## V$_3$Co$_2$PN [P3m1]
r²SCAN results
ΔE$_f$: -0.44 eV atom⁻¹

## TiTeO4 [Pna21]
r²SCAN results
volume per atom: 12.0 A^3/atom

## Mg$_3$Al$_4$C$_4$S [P6$_3$/mmc]
r²SCAN results
modulus of rigidity: 86 GPa
Young's modulus: 211 GPa

## CuAu$_2$NbTe$_4$ [P-42m], temperature: 300
r²SCAN results
lattice thermal conductivity along the most conductive direction at 300 K (BTE, r2SCAN): 2.69 W/(m K)
isotopically pure average lattice thermal conductivity at 300 K (r2SCAN, BTE): 2.67 W/(m K)
τ$_{4ph}$⁻¹/τ$_{tot}$⁻¹ for heat-carrying modes (r2SCAN-BTE, T = 300 K): 12.2 %
mean free path above which phonons carry half of the heat at 300 K (Boltzmann transport, r²SCAN): 153.5 nm
lattice contribution to the thermal conductivity along a at 300 K (Boltzmann transport, r2SCAN functional): 2.69 W/(m K)
BTE-calculated b-direction phonon thermal conductivity κ$_{ph}$ at 300 K in r2SCAN: 2.69 W/(m K)

## Mg2W3O8 [P63mc]
r²SCAN results
ΔE$_f$: -2.42 eV atom⁻¹

## Y4CuGa12 [Im-3m]
r²SCAN results
density: 6.62 g/cm3
signed distance to the hull of all other phases (positive above): 35 meV/atom
E$_{coh}$ per atom: 3.74 eV atom⁻¹
total DOS at the Fermi energy: 0.43 per eV per atom

## ZnIn$_2$SnAs$_4$ [I-4], (2 1 1) surface
r2SCAN+rVV10 results
E$_{surf}$: 0.85 J m⁻²

## MgAs$_4$ [P2$_1$/c]
a learned potential, at 300 K with vibrations, on a structure that the potential relaxed and DFT didn't results
vibrationally corrected equilibrium volume at 300 K (machine learning interatomic potential): 23.04 A^3/atom
experiment: MgAs4 (P41212): volume 22.91 Å³/atom (diffraction)

## Ca$_6$Sn$_2$NF [Fm-3m]
r²SCAN results
net magnetic moment μ: 0.00 μB per atom

## Lu2Be2CoAlO8 [P21/c]
HSE results
computed E$_g$^dir: 4.53 eV
computed band-gap energy (incl. SOC): 4.32 eV

## SrFe2O4 [Pnma]
derived from displacements and Berry phases for the dielectric response (r2SCAN+U) results
mean polar phonon frequency: 244 cm⁻¹

## AlSi4C4N [R3m]
r2SCAN+rVV10 results
volume per atom: 10.3 A^3/atom

## Cu$_2$SCl [P-3m1]
r²SCAN results
modulus of rigidity: 12 GPa
Young's modulus: 32 GPa

## Li$_4$IrGa$_2$ [R-3m]
r²SCAN results
B$_0$: 49 GPa

## TlGe$_2$Te$_3$ [P-31m]
r2SCAN+rVV10 results
ΔE$_f$: -0.11 eV atom⁻¹

## XeF$_2$ [P6$_3$/mmc]
HSE06+D3 results
HSE06 maximum zone-center phonon frequency without the non-analytical term correction: 544 cm⁻¹
relative contribution of the most intense peak to the total infrared intensity at the HSE06 level: 90 %
maximum IR mode intensity calculated with HSE06: 599 km/mol per formula unit
HSE06 total integrated infrared absorption intensity per unit volume: 8.44 km/mol per Å³
ν (strongest IR line, HSE06): 486 cm⁻¹